Calculated properties

PBEsol run on WPd9Zn2 (space group P4/mmm), Ni substituting for Pd (site 2 of 4), 1 in 36 finished: substitution energy E_sub = 0.45 eV
r2SCAN run on AgCuAl₂Se₄ (space group I4̄2m) finished: m_e* = 0.16 m_0
r2SCAN run on HfFe₄Ge₂ (space group P4₂/mnm) finished: ΔH_f = -0.18 eV/atom
PBEsol run on Sc2Zr3N4 (space group P-3m1), (10-10) surface, 8.3 Å film finished: surface formation energy = 2.72 J/m2
HSE06 run on rock-salt PbTe (space group Fm3̄m) finished: calculated width of the largest electronic gap close to E_F = 1.149 eV, calculated E_gap (HOMO-LUMO) = 1.149 eV [lab value: band gap = 0.19 eV (rock salt, 4 K, earlier experiment)]
r2SCAN run on Zr4Pd2Bi5Sb (space group Fmm2) finished: mean nearest-neighbour (NN) distance of bismuth for a coordination number of 5 = 3.007 angstrom
PBEsol+DMFT run on spinel GeCu2O4 (space group I41/amd), Zn substituting for Cu, 1 in 8 (remark: not the ground state) finished: largest long-lived d-shell local moment in the paramagnetic state = 0.871 μ_B, maximum instantaneous local moment of a d shell = 0.945 μ_B
r2SCAN run on Mg2Cd3SSe4 (space group Cm) finished: a-axis length = 7.346 angstrom, lattice parameter b = 4.246 angstrom, cell parameter along the c axis = 17.52 angstrom, D_calc = 4.503 g cm⁻³, average nearest-neighbor distance = 2.580 angstrom, mean nearest-neighbour (NN) distance of cadmium for a coordination number of 4 = 2.632 angstrom
HSE06 run on Ta₃PbS₆ (space group P6₃/mcm), Pb_S⁰, 40-atom cell, from the pure elements (remark: doubtful: it includes the strain energy of another functional's geometry) finished: defect formation energy = 3.68 eV
BEEF-vdW run on Zr₅AlC₂ (space group P6̄m2), Sn_Al, 1 in 4 finished: electronic density of states near the Fermi level (within about 0.4 eV) = 0.567 states/eV per atom
r2SCAN run on Sc₂SbS (space group Pnma), (001)-oriented surface, 13.1 Å film finished: work function = 2.43 eV
PBEsol run on SrCoRuGe2 (space group I-4m2), neutral Ru interstitial, 25-atom cell finished: electronic density of states near the Fermi level (within about 0.4 eV) = 0.624 states/eV per atom
r2SCAN run on Ge₂PtSe₂Te₂, sheet finished: a-axis length = 3.812 angstrom, lattice parameter b = 11.45 angstrom, vertical height h between the lowest and highest atoms = 6.262 angstrom
PET-OMat-S (machine-learned potential) run on Mg₂LaZn₂ (space group I4/mmm), (100)-oriented surface, 8.6 Å film finished: surface formation energy = 0.79 J/m2
LDA run on Sc₅Ga₂N₇ (space group C2/m), (100)-oriented surface, 9.8 Å film finished: ionization potential (IP) = 5.25 eV
r2SCAN+D3(BJ) run on Ru2CuO6 (space group P42/mnm) finished: electronic density of states near the Fermi level (within about 0.4 eV) = 0.567 states/eV per atom
rev-vdW-DF2 run on Ba₂SrPd (space group Immm), (010)-oriented surface, 6.1 Å film finished: calculated band gap = 0.00 eV
r2SCAN+D3(BJ)-ATM run on ordered Ba₀.₅Ca₀.₅Te₂ (space group P4/nbm), (100)-oriented surface, 10.3 Å film finished: ionization potential (IP) = 4.86 eV
GAM run on Bi₆Se₄S₂Te₃ (space group Cm) (remark: doubtful: it includes the strain energy of another functional's geometry) finished: excess enthalpy over a mechanical mixture of R3̄m Bi₂Se₂Te and R3̄m Bi₂S₂Te = 0.238 meV/atom
MS-PBEl run on HfPd₆In (space group P4/mmm) finished: calculated band gap = 0.00 eV
LDA run on SrPtIn (space group P2₁3), (001)-oriented surface, 7.0 Å film finished: electronic density of states near the Fermi level (within about 0.2 eV) = 0.434 states/eV per atom
HSE06 run on ScNbGe, (001) film, about 7 Å thick (on the ordered crystal's own axes) finished: work function = 2.32 eV
WC run on RhNi₄Cu₄ (space group I4/mmm), (001)-oriented surface, 5.3 Å film finished: electronic density of states near the Fermi level (within about 0.2 eV) = 1.320 states/eV per atom, spin polarisation near the Fermi level = -61.30 %, maximum spin magnetic moment on a single atom = 0.810 μ_B
PBEsol run on Co₃Si₃Ge (space group Cm) (remark: doubtful: the cell and its end members may not have kept one structure) finished: excess enthalpy over a mechanical mixture of C2/m Co₃Ge₄ and C2/m Co₃Si₄ = -0.790 meV/atom
LDA run on Sn₅GeSe₆ (space group C2/m), Sn_Se⁰ (site 1 of 2), 36-atom cell (remark: doubtful) finished: net spin magnetic moment per cell = 0.000 μ_B
PET-OMat-S (machine-learned potential) run on V₃B₂ (space group P4/mbm), Co_V (12-fold site), 1 in 18 finished: substitution energy E_sub = 0.43 eV
MACE-MPA-0 (machine-learned potential) run on WTiSi₂ (space group Pmn2₁) (remark: doubtful: it relaxed to a cell whose proportions differ from the given one's by over 8%; without LO-TO splitting) finished: highest optical phonon frequency at Γ = 403 cm^-1
r2SCAN run on MoFe₄Pt (space group F4̄3m), Mn_Mo, 1 in 4 (remark: doubtful) finished: a-axis length = 6.763 angstrom, average nearest-neighbor distance at the 16-coordinate dopant site = 2.837 angstrom, relative variation of the volume per atom = 0.804 %
SOGGA run on CoC4N2H8O4 (space group C2/m) (remark: doubtful: it includes the strain energy of another functional's geometry) finished: ΔH_f = -0.57 eV/atom
SevenNet-l3i5 (machine-learned potential) run on ordered Hf₀.₅Ti₀.₅O₂ (space group I4₁md) finished: bulk modulus K = 210 GPa [lab value: Hf0.5Ti0.5O2 (columbite-type (alpha-PbO2), disordered cations, Pbcn): bulk modulus = 147 GPa (ceramic, 300 K, high-pressure x-ray diffraction)]
PET-OMat-S (machine-learned potential) run on V2Mo2Ge3Si5 (space group Amm2), Fe substituting for V (next to 3 Ge and 7 Si), 1 in 6 finished: substitution energy E_sub = 0.77 eV
PBEsol run on Sc₂In₃GaN₆ (space group C2/m), (100)-oriented surface, 9.6 Å film finished: calculated band gap = 0.00 eV